GST124 (R-3m)
functional: LDA
remark: doubtful
density of states within about 0.2 eV of the Fermi level: 0.324 states/eV per atom

strontium hydride(311) slab (Fm-3m), 10.6 Å film
functional: r2SCAN
electron affinity: 1.88 eV

PdTeSe (P3m1), (11-20) surface, 5.9 Å film
functional: r2SCAN+rVV10
density of states within about 0.2 eV of the Fermi level: 0.302 states/eV per atom

quartz (silica) (P3_221), (0001) slab, 5.5 Å film
functional: PW91
computed smallest direct gap: 3.677 eV
expt.: bulk SiO2 (P42/mnm): optical gap 8.75 eV (single crystal, 290 K, optical absorption threshold)

Cu2MgO3(100) slab (Pmmn), 8.1 Å film
functional: PBE
surface energy: 0.65 J/m2

S6SnTaTi (R3), two-dimensional crystal, 2 layers
functional: rev-vdW-DF2
cleavage energy: 0.35 J/m2

ordered NiGe0.5Si0.5(100) slab (Pmn2_1), 10.2 Å film
functional: PBE
surface energy: 1.57 J/m2

Al2N5Sc2Y (Immm)
functional: mBJ
computed band gap: 1.54 eV

indium antimonide, (110) thin film, about 9 Å thick, with As for the outermost Sb
functional: r2SCAN+rVV10
ionization energy: 4.95 eV

tetragonal NaNbO3 (P4/mbm)
functional: PBEsol
lattice constant a: 5.477 Å
lattice constant c: 3.953 Å
density: 4.590 g/cm³
mean distance to the nearest neighbour: 2.082 Å
mean distance from Nb to its 6 nearest neighbours: 1.977 Å
expt.: a = 5.564, c = 3.943 Å (phase II, tetragonal, 873 K); NaNbO3 (orthorhombic, Pbcm): density 4.55 g/cm³

HfSn, (11-20) thin film, about 8 Å thick, with Be for the outermost Hf
functional: PBEsol
mean distance to the nearest neighbour: 2.796 Å
height between the outermost atoms: 6.247 Å
distance from a replaced site to the nearest atom of the rest of the film: 2.536 Å

WSSe (Pm)
functional: r2SCAN+rVV10
volume: 19.5 Å³/atom

C2MoTa(11-20) slab (P-6m2), 8.9 Å film
functional: PBEsol
work function: 4.12 eV

1T-TaS2 (P-3m1), sheet, 3 layers
functional: PBE+D3(BJ)
mean distance to the nearest neighbour: 2.467 Å
height between the outermost atoms: 14.68 Å
mean spacing of the layers: 5.791 Å

Rb2K2OBr2 (Imm2)
functional: WC
energy of formation: -1.67 eV/atom

L21 MnNi2Sb
functional: RPBE
density of states within about 0.2 eV of the Fermi level: 0.606 states/eV per atom
mean Fermi velocity: 4.005 10⁵ m/s
spin polarisation near the Fermi level: -11.72 %
largest spin moment on one atom: 3.899 μB

C2Hf3N3SiZr3(010) slab (Cm), 5.0 Å film
functional: r2SCAN
density of states within about 0.2 eV of the Fermi level: 0.352 states/eV per atom

Ge6Si (C2/m), V(Ge)^{0} (site 5 of 6), 56-atom cell
functional: PBE
mean outward shift of the defect site's first shell of neighbours: -0.606 Å
largest shift of a host atom: 2.232 Å

ordered GaTe0.5S0.5 (R3m)
functional: LDA+SOC
mean electron mass: 0.28 m_e

LiLaIn6 (P4/mmm)
functional: PET-OMat-S (machine-learned potential)
volume: 25.7 Å³/atom

ZrN (P63/mmc), (10-10) surface, 8.3 Å film
functional: PBEsol
remark: doubtful: it includes the strain energy of another functional's geometry
surface energy: 2.48 J/m2

3R-molybdenum diselenide, two-dimensional crystal, 1 layer
functional: rVV10
remark: doubtful
mean electron mass: 0.58 m_e

PS3Zn (C2/m)
functional: PET-MAD-S 1.6 (machine-learned potential)
remark: doubtful: it includes the strain energy of another functional's geometry
energy of formation: -0.55 eV/atom

N2ScY (P4/mmm), V(N)^{0} (next to 4 Sc and 2 Y), 32-atom cell, from the pure elements
functional: SevenNet-l3i5 (machine-learned potential)
defect formation energy: 2.92 eV